{"compound": "rhombohedral FeBiO3", "measured": "volume = 12.46 Å³/atom (298 K, diffraction)", "method": "r2SCAN+rVV10", "volume [Å³/atom]": 12.2}
{"compound": "zinc-blende GaSb", "space_group": "F-43m", "method": "vdW-DF-cx", "volume [Å³/atom]": 28.8}